{"formula": "ZrNi₄Ag", "sg": "F4̄3m", "xc": "optB86b-vdW+SOC", "mean density of states in a window of roughly ±0.4 eV centred on E_F [states/eV per atom]": 0.767}
{"formula": "AgAlSe2", "sg": "P-4m2", "case": "neutral Ag-on-Se antisite, 32-atom cell", "xc": "DD-RSH-CAM", "calculated maximum gap around the Fermi energy [eV]": 0.937, "calculated E_gap (HOMO-LUMO) [eV]": 0.914, "net spin magnetisation per cell [μ_B]": 1, "maximum atom-resolved spin moment [μ_B]": 0.120, "experiment": "undoped AgAlSe2 (I-42d): band gap 2.7 eV (powder, diffuse reflectance)"}
{"formula": "Y₂Ni₆B", "case": "(111) film, thickness t ≈ 9 Å (ordered-cell indices)", "xc": "HSE06", "mean density of states in a window of roughly ±0.2 eV centred on E_F [states/eV per atom]": 0.394}
{"formula": "HfTaN", "sg": "P4/nmm", "xc": "r2SCAN", "heat of formation [eV/atom]": -1.23}
{"formula": "tetragonal CsO₂", "case": "(001)-oriented surface, 14.3 Å thin film", "xc": "r2SCAN", "WF [eV]": 4.31}
{"formula": "NbW₃Rh₄Ni₈", "sg": "I4/mmm", "xc": "PBEsol", "calculated electronic band gap [eV]": 0.00}
{"formula": "ordered Sn₀.₅Ge₀.₂₅Si₀.₂₅", "sg": "P3̄m1", "case": "(101̄0)-oriented surface, 3.7 Å film with H-terminated surfaces", "xc": "MACE-MPA-0 (machine-learned potential)", "surface energy γ relative to the bulk crystal and gas-phase H₂ [J m-2]": 0.150}
{"formula": "ordered Ga₀.₇₅Al₀.₂₅P₀.₅Sb₀.₅", "sg": "P3m1", "case": "neutral antimony-site vacancy (next to 3 Al and 1 Ga), 32-atom supercell", "xc": "HSE06", "mean density of states in a window of roughly ±0.4 eV centred on E_F [states/eV per atom]": 0.091}
{"formula": "MoIr₇", "sg": "Fm3̄m", "case": "iridium-site cobalt (next to 12 Ir), substitution level 1/28", "xc": "r2SCAN", "substitution energy E_sub [eV]": 0.14}
{"formula": "BaSr₂AlO", "sg": "P4/mmm", "xc": "MACE-MPA-0 (machine-learned potential)", "Debye temperature from elastic constants [K]": 274.9}
{"formula": "BaPt₂In", "sg": "P6₃/mmc", "case": "(101̄0)-oriented surface, 4.0 Å thin film", "xc": "HSE06", "calculated electronic band gap [eV]": 0.00}
{"formula": "Cr₈Rh", "sg": "I4/mmm", "case": "(101)-oriented surface, 10.8 Å thin film", "xc": "HSE06", "calculated electronic band gap [eV]": 0.00}
{"formula": "Zr₅FePt₂", "sg": "Pbam", "xc": "PBEsol", "mean density of states in a window of roughly ±0.4 eV centred on E_F [states/eV per atom]": 1.001}
{"formula": "BeP₂", "sg": "C2/c", "case": "beryllium-site magnesium (site 2 of 2), substitution level 1/8", "xc": "optB86b-vdW", "calculated maximum gap around the Fermi energy [eV]": 0.728, "calculated E_gap (HOMO-LUMO) [eV]": 0.728}
{"formula": "BaAu₃Ge", "sg": "C2/m", "case": "gold-site silver (4-fold site), substitution level 1/18", "xc": "r2SCAN", "unit cell dimension a [Å]": 9.266, "lattice parameter b [Å]": 9.207, "cell parameter along the c axis [Å]": 5.519, "mean dopant-site bond length (CN = 4) [Å]": 2.781, "lattice volume change on a per-atom basis [%]": 0.147}
{"formula": "EuCd₂Sb₂", "sg": "P3̄m1", "case": "(0001)-oriented surface, 14.9 Å thin film", "xc": "LDA", "remark": "doubtful", "mean density of states in a window of roughly ±0.2 eV centred on E_F [states/eV per atom]": 0.521}
{"formula": "CaLaPdCu", "sg": "Pm", "xc": "HISS", "V/N [A^3/atom]": 25.4}
{"formula": "Ca₃Cu₂O₅", "sg": "Immm", "xc": "PBEsol+U", "mean density of states in a window of roughly ±0.4 eV centred on E_F [states/eV per atom]": 0.192}
{"formula": "Hf₂Ni₉As", "sg": "P4/mmm", "case": "arsenic-site bismuth, substitution level 1/4", "xc": "PET-OMat-S (machine-learned potential)", "substitution energy E_sub [eV]": 1.38}
{"formula": "ordered Sn₀.₅Ge₂.₅C", "sg": "Cm", "case": "carbon-site nitrogen (next to 2 Ge and 2 Sn), substitution level 1/8", "xc": "HISS", "mean density of states in a window of roughly ±0.4 eV centred on E_F [states/eV per atom]": 0.119}
{"formula": "Ca₂Pd₆Sn", "sg": "P3̄m1", "case": "(0001)-oriented surface, 6.0 Å thin film", "xc": "r2SCAN", "mean density of states in a window of roughly ±0.2 eV centred on E_F [states/eV per atom]": 0.246}
{"formula": "Ga₅Ge", "sg": "Cmmm", "case": "(100)-oriented surface, 11.7 Å thin film", "xc": "vdW-DF3-opt2", "WF [eV]": 4.41}
{"formula": "FeNi₆", "sg": "R3̄", "case": "(101̄1)-oriented surface, 12.3 Å thin film", "xc": "HLE17", "mean density of states in a window of roughly ±0.2 eV centred on E_F [states/eV per atom]": 1.012, "spin polarisation in the vicinity of the Fermi level [%]": -78.40, "maximum atom-resolved spin moment [μ_B]": 3.091}
{"formula": "ScMnSi", "case": "(100) film, about 8 Å thick, orientation given in the ordered crystal's axes, with chromium in place of the outermost manganese", "xc": "SOGGA", "WF [eV]": 3.81}